Simulation summary

| Compound | Space group | Functional | V/N [Å3/atom] | observed |
|---|---|---|---|---|
| BaO12Sm2Ti4 | Pm, monoclinic | r²SCAN0 | 12 | - |
| TlCuSe2 | I-42d | r²SCAN-L | 26 | volume = 24.81 Å³/atom (diffraction) |